Calculated properties

RuO2 [P42/mnm] (+3.6% shear strain between [110] and [001]) was studied in r2SCAN, where its electrical resistivity at 300 K equals 33 μΩ cm. Measurements on unstrained RuO2 (rutile, P42/mnm) find a resistivity of 35.2 μΩ cm (300 K).

tetragonal NiPdIn4 [P4/mmm] was studied in PBEsol, where its electrical resistivity at 300 K equals 6 μΩ cm.

Within PBEsol, orthorhombic Hf3TiCN3 [Immm] is found to have an electrical resistivity at 300 K of 16 μΩ cm.

TiTaIr2 [Pm] was studied in PBEsol, where its electrical resistivity at 300 K equals 33 μΩ cm.

Within r2SCAN, tetragonal CaRu2SiGe [I4mm] (using the CaCo2SiGe cell parameters) is found to have an electrical resistivity at 300 K of 23 μΩ cm.

Within r2SCAN, Pd5Cu [P-62m] is found to have an electrical resistivity at 300 K of 38 μΩ cm.

Within PBEsol, MgY2S3 [P-3m1] is found to have an electrical resistivity at 300 K of 39 μΩ cm.

cubic TaHfWMo [F-43m] was studied in r2SCAN, where its electrical resistivity at 300 K equals 12 μΩ cm.

Ru5Al [P-62m] was studied in PBEsol, where its electrical resistivity at 300 K equals 55 μΩ cm.

tetragonal TaNi4Al5 [P4/mmm] was studied in r2SCAN, where its electrical resistivity at 300 K equals 13 μΩ cm.

LaAlGe [P6/mmm] (on the lattice of LaGaGe) was studied in PBEsol, where its electrical resistivity at 300 K equals 48 μΩ cm. In experiments on unstrained LaAlGe (body-centred tetragonal, LaPtSi type, I41md), the resistivity is 68 μΩ cm (single crystal, 300 K).

Within PBEsol, tetragonal AgY2 [P4/mmm] (using the MgY2 cell parameters) is found to have an electrical resistivity at 300 K of 49 μΩ cm.

tetragonal ScMg2Sb [P4/mmm] was studied in r2SCAN, where its electrical resistivity at 300 K equals 18 μΩ cm.

Within PBEsol, MgZr4Cu [P4/mmm] is found to have an electrical resistivity at 300 K of 63 μΩ cm.

Within r2SCAN, orthorhombic CaIr2B2 [Fddd] (using the SrIr2B2 cell parameters) is found to have an electrical resistivity at 300 K of 34 μΩ cm.

tetragonal ZnZr2Sn [I4/mmm] (using the MgZr2Sn cell parameters) was studied in PBEsol, where its electrical resistivity at 300 K equals 22 μΩ cm.